We ran r2SCAN on orthorhombic Ge₂PtTb (Immm) and found that its volume is 19.3 Å³ per atom. When it is measured, the volume is 19.27 Å³/atom (diffraction).